## Ag [Fm-3m]
DFT (PBE) results
volume: 17.8 Å³/atom
observed: volume 17.06 Å³/atom (diffraction)

## TiMoS4 [Cm]
DFT (PBEsol) results
remark: doubtful: it includes the strain energy of another functional's geometry
formation energy: -1.04 eV/atom

## InBNP(11-20) surface [P3m1], 8.4 Å film
PW91 results
electron affinity: 4.29 eV

## Bi3SbSe2STe3 [Cm]
PBE+D3(BJ) results
mean distance from S to its 3 nearest neighbours: 2.741 Å
mean distance from Se to its 3 nearest neighbours: 2.873 Å

## MoSi2-type FeAl2 [I4/mmm], (110) surface, 8.4 Å film
PET-OMat-S (machine-learned potential) results
surface energy: 1.71 J/m2

## AgPS3 [C2/m]
MS2 results
electron effective mass: 1.69 m_e

## Ga4N3P [P3m1], neutral N-site vacancy (VN) (site 2 of 3), 32-atom cell
DFT (PBE) results
density of states within about 0.4 eV of the Fermi level: 0.120 states/eV per atom

## SnGeSiN4 [P21/m]
PET-OMat-S (machine-learned potential) results
bulk modulus: 165 GPa

## Pb3Si2C3, neutral C vacancy (site 2 of 3) in a sheet, 32-atom cell, from the pure elements
DFT (PBE) results
formation energy: -1.90 eV

## zirconium(III) nitride, (10-10) thin film, about 8 Å thick, with Ta for the outermost Zr
DFT (LDA) results
density of states within about 0.2 eV of the Fermi level: 0.356 states/eV per atom

## InTe [P63/mmc], sheet, 2 layers
PBE+D3 results
ionization potential: 5.07 eV

## MgCd4Te5(100) surface [Imm2], 7.0 Å film
MACE-MPA-0 (machine-learned potential) results
surface energy: 0.20 J/m2

## Zn2SSe [P3m1], (11-20) surface, 9.9 Å film
DFT (PBE) results
electron affinity: 3.81 eV

## Cu2InAlO4 [R-3m]
LDA+U results
calculated widest gap near the Fermi level: 0.934 eV
calculated gap between filled and empty levels: 0.934 eV

## Nb4NiSi [P4/mcc]
LAK results
remark: doubtful: it includes the strain energy of another functional's geometry
formation energy: -0.32 eV/atom

## wurtzite aluminium nitride(10-10) surface [P63mc], 5.4 Å film
DFT (PBE) results
surface energy: 1.98 J/m2

## In4PAs2Sb [Amm2], neutral Sb-on-P antisite, 32-atom cell, from the pure elements
DFT (PBEsol) results
remark: doubtful: it includes the strain energy of another functional's geometry
formation energy: -0.08 eV

## NiAs-type molybdenum mononitride(10-10) surface, 10.0 Å film
DFT (PBE) results
work function: 3.68 eV
observed: MoN (phase not stated): work function 5.33 eV (capacitor top electrode material)

## Sb2SeTe2 [Pm]
PBE+D3(BJ) results
mean spacing of the layers: 9.768 Å

## Al12As9Sb2P [Pm]
PET-MAD-S 1.6 (machine-learned potential) results
bulk modulus: 65 GPa

## HfZrH4 [Imma], Nb substituting for Zr (site 2 of 2), 1 in 4
r²SCAN+rVV10 results
density of states within about 0.4 eV of the Fermi level: 0.263 states/eV per atom

## alpha-trigermanium tetranitride, Al atom occupying a Ge lattice site (AlGe) (site 2 of 2), 1 in 12
PBE+D3(BJ) results
calculated widest gap near the Fermi level: 2.583 eV
calculated gap between filled and empty levels: 0.000 eV

## Hf2Ni2Al [P4/mbm]
DFT (PBE) results
volume: 16.1 Å³/atom

## zinc-blende gallium mononitride(110) surface [F-43m], 9.6 Å film
PBE0@PBE results
calculated smallest direct gap: 3.310 eV
observed: bulk GaN (zincblende, F-43m): band gap 3.23 eV (direct, modulated photoreflectance)

## rhombohedral ferric fluoride [R-3c]
hybrid DFT (HSE06) results
remark: not the ground state
calculated widest gap near the Fermi level: 3.898 eV
calculated gap between filled and empty levels: 3.898 eV
largest spin moment on one atom: 4.405 μB
observed: ordered moment 4.45 μB (rhombohedral, for Fe, neutron diffraction)

## α-trilithium antimonide(0001) surface, 12.5 Å film
DFT (PBE) results
ionization potential: 3.11 eV
observed: Li3Sb (α, Na3As type, P63/mmc): ionisation energy 3.9 eV (photoemissive threshold)

## Li4Mg [C2/m], (100) surface, 20.5 Å film
DFT (r2SCAN) results
remark: doubtful: it includes the strain energy of another functional's geometry
surface energy: 0.58 J/m2

## lithium metatantalate(010) surface [Cmcm], 7.5 Å film
DFT (PBEsol) results
surface energy: 3.15 J/m2

## WSn2(0001) surface [P6222], 10.0 Å film
HSEsol results
calculated band gap: 0.00 eV

## SnPt2Se6 [P-3m1], As atom occupying a Se lattice site (AsSe) (site 2 of 3), 1 in 24
optB88-vdW results
density of states within about 0.4 eV of the Fermi level: 0.203 states/eV per atom

## Ba2HfZrO6 [Fm-3m], vanadium atom occupying a Zr lattice site, 14.3% V
DFT (PBE) results
net spin moment of the cell: 0.996 μB
largest spin moment on one atom: 0.933 μB

## Hf3TiSe8 [C2/m], sheet, 1 layer
PBE+D3(BJ) results
formation energy: -1.15 eV/atom